Simulation summary

compound	symmetry	case	experiment	functional	remark	result
GaP	R-3m	-1.6% biaxial strain in the (10-10) plane	unstrained GaP (F-43m): smallest direct gap = 2.78 eV (E0 end point of the alloy series)	HSE06@PBE	-	calculated direct band gap 1.727 eV
SnSiGe2	No. 156	+1% biaxial strain in the (0001) plane	-	DFT-LDA	-	calculated band-gap energy 0.00 eV
MnFeAgGe	No. 216	-	-	DFT (PBEsol)	-	near-Fermi-level density of states (DOS, window half-width ≈ 0.2 eV) 0.585 states/eV per atom; mean Fermi speed 4.389 10⁵ m/s; spin polarisation in the vicinity of the Fermi level -7.43 %; maximum spin magnetic moment on a single atom 3.225 Bohr magnetons
CoAl2	No. 70	-	-	DFT (PBE)	-	near-Fermi-level density of states (DOS, window half-width ≈ 0.4 eV) 0.621 states/eV per atom
zircon-type bismuth vanadate	-	+2.4% uniaxial strain along [110]	-	DFT (PBE)	-	hole effective mass m_h* harmonically averaged over directions 0.902 m_e; strain energy E_s 0.955 meV/atom; axial stress under uniaxial loading (tensile positive) 0.948 GPa
AlSn2VO8	No. 82	-	-	DFT (PBE)	-	calculated band-gap energy 1.47 eV
HgCuAs	P4/nmm	at 3 GPa	-	DFT (PBE)	-	V/N 18.3 Å³ per atom
FePtB	Fmmm	on the lattice of FeCoB	-	DFT (PBE)	-	near-Fermi-level density of states (DOS, window half-width ≈ 0.2 eV) 0.786 states/eV per atom; spin polarisation in the vicinity of the Fermi level -32.81 %; maximum spin magnetic moment on a single atom 1.631 Bohr magnetons
Al2PSb	No. 160	-3% uniaxial strain along [0001], other dimensions held	-	GLLB-SC	-	hole effective mass m_h* harmonically averaged over directions 0.259 m_e
CdGeI6	-	2D slab, +1.6% biaxial strain in its plane	-	DFT-LDA	-	calculated direct band gap 0.420 eV
CaAl2HfO6	Imm2	at 12 GPa	-	DFT (PBE)	-	lattice parameter along the a axis 5.149 angstrom; lattice constant b 7.293 angstrom; c-axis lattice parameter 5.106 angstrom; volumetric mass density 6.384 g/cm^3; mean nearest-neighbour (NN) spacing 1.915 angstrom; minimum first-shell coordination distance d_min of Ca 2.169 angstrom
Na2Mg2CS	P4mm	-	-	SevenNet-l3i5 (machine-learned potential)	-	elastic stiffness c11 84.90 GPa; elastic stiffness c12 -5.07 GPa; elastic stiffness c13 0.88 GPa; elastic stiffness c33 42.83 GPa; elastic stiffness c44 -30.65 GPa
HgF2	Fm-3m	-	-	GW (G0W0 from PBE)	-	calculated direct band gap 2.559 eV
Sr3DyMn2O8	No. 38	-	-	PBE+U	-	V/N 13.3 Å³ per atom
CdZnNb2S7	No. 5	-	-	DFT (PBE)	-	calculated direct band gap 0.803 eV
In2GaAlS6	P-6m2	at 0.5 GPa	-	DFT (PBE)	-	V/N 21.3 Å³ per atom
YSc2Al2N5	No. 160	-	-	DFT (PBE)	-	hole effective mass m_h* harmonically averaged over directions 0.437 m_e
Sc3InN4	C2/m	+2% biaxial strain in the (001) plane	-	DFT (PBE)	-	V/N 12.2 Å³ per atom
niobium pentoxide (Nb2O5)	No. 139	-	Nb2O5 (C2/c): volume = 11.91 Å³/atom (diffraction)	DFT (PBE)	doubtful	V/N 19.1 Å³ per atom
Sr2BiNbO6	No. 38	-	-	AM05	-	E_f -2.43 eV/atom
MoCo2Al	No. 123	-	-	PW91	doubtful	net magnetization 0.10 μB/atom
Fe3Pt2Ni3	P4mm	-	-	r2SCAN meta-GGA	-	net magnetization 1.47 μB/atom
SnGe3S4	C2/m	-3% biaxial strain in the (001) plane, other dimensions held	Ge0.75Sn0.25S (Pnma): band gap = 1.4 eV (nanostructure, diffuse reflectance)	PBE0	-	calculated band-gap energy 0.00 eV
Ru3O	No. 163	-	-	DFT (PBEsol)	-	V/N 12.1 Å³ per atom
zinc chloride (ZnCl2)	-	2D slab, -1% biaxial strain in its plane	-	DFT (PBE)	without LO-TO splitting	highest phonon wavenumber at q = 0 (without LO–TO splitting) 276 cm⁻¹
BaPbSn2O6	No. 123	-	-	DFT (PBEsol)	without LO-TO splitting	highest phonon wavenumber at q = 0 (without LO–TO splitting) 717 cm⁻¹
LuIn2GaO6	P-6m2	on the lattice of ScIn2GaO6	-	MACE-MPA-0 (machine-learned potential)	-	elastic stiffness c44 65.84 GPa; VRH Poisson's ratio 0.355; v_L (polycrystal) 5.916 km/s; polycrystalline shear wave velocity 2.804 km/s; elastic Debye temperature θ_D 403.4 K
Zn2InAl3O8	No. 8	-4.5% biaxial strain in the (100) plane	-	MACE-MPA-0 (machine-learned potential)	-	strain energy E_s 51.62 meV/atom; average in-plane stress (tensile positive) -18.61 GPa
InBP2	P-4m2	-	-	r2SCAN+rVV10	-	E_f -0.02 eV/atom
TaMoCSn	No. 25	-	-	PET-OMAD-S (machine-learned potential)	-	min. optical phonon freq. at Γ (imag. as negative) -65.06 cm⁻¹
antimony trisulfide (Sb2S3)	No. 166	-	Sb2S3 (Pnma): band gap = 1.7 eV (0 K)	vdW-DF2	-	calculated band-gap energy 0.40 eV
W3MoSe4Te4	P3m1	-	-	SCAN	-	calculated direct band gap 0.557 eV